| crystal | space group | case | theory | remark | result | measured |
|---|---|---|---|---|---|---|
| 4H-SnS<sub>2</sub> | #186 | substitutional boron impurity at the tin site (BSn), 1 out of 8 | hybrid DFT (HSE06) | doubtful: it includes the strain energy of another functional's geometry | substitution energy 2.92 eV | - |
| Sr3Pd2As3 | P21/m | - | DFT (r2SCAN) | - | lattice constant a 4.354 Å; lattice constant b 16.02 Å; lattice constant c 6.061 Å | - |
| Ca2NiTe4O10Cl2 | P-1 | neutral O vacancy (site 5 of 5), 38-atom cell | hybrid DFT (HSE06) | - | mean outward shift of the defect site's first shell of neighbours -0.139 Å; largest shift of a host atom 0.276 Å | - |
| WRh | P4/mmm | (110) surface, 5.8 Å film | WC | - | work function 4.43 eV | - |
| ZnIn2SnP4 | I-42m | Cd substituting for In, 1 in 8 | vdW-DF3-opt2 | - | calculated widest gap near the Fermi level 0.438 eV; calculated gap between filled and empty levels 0.000 eV | - |
| (10-10)-oriented MgSc<sub>2</sub>Hf surface | #166 | film thickness 9.2 Å | DFT (PBEsol) | - | density of states within about 0.2 eV of the Fermi level 1.376 states/eV per atom | - |
| (11-20)-oriented LaAuCu<sub>2</sub> surface | #160 | film thickness 4.3 Å | optPBE-vdW | - | work function 4.04 eV | - |
| (110)-oriented BSi<sub>2</sub>As surface | #122 | film thickness 5.4 Å | TASK | - | work function 4.50 eV | - |
| Nb<sub>3</sub>In | #223 | substitutional vanadium impurity at the indium site, 1 out of 8 | hybrid DFT (HSE06) | - | substitution energy -0.46 eV | - |
| Al<sub>5</sub>GaP<sub>5</sub>As | #1 | - | hybrid DFT (HSE06) | - | mean distance from Al to its 4 nearest neighbours 2.386 Å | - |
| SrRhGeSi<sub>2</sub> | #107 | substitutional gallium impurity at the silicon site (GaSi), 1 out of 10 | hybrid DFT (HSE06) | - | substitution energy 0.04 eV | - |
| (100)-oriented MnIr<sub>2</sub>Co surface | #119 | film thickness 7.3 Å | DFT (PBEsol) | doubtful | surface energy 3.14 J/m2 | - |
| Cs2SbOF5 | I4mm | (100) surface, 6.3 Å film | hybrid DFT (HSE06) | - | ionization potential 7.08 eV | - |
| BaYAgTe<sub>3</sub> | #63 | - | PET-OMat-S (machine-learned potential) | - | volume 33.1 Å³/atom | volume = 31.42 Å³/atom (diffraction) |
| Au13In3 | P-6m2 | Mg substituting for In (site 1 of 2), 1 in 6 | DFT (PBEsol) | doubtful | density of states within about 0.4 eV of the Fermi level 0.288 states/eV per atom | - |
| (010)-oriented K<sub>2</sub>HSBr surface | #11 | film thickness 12.0 Å | r2SCAN+D4 | - | surface energy 0.28 J/m2 | - |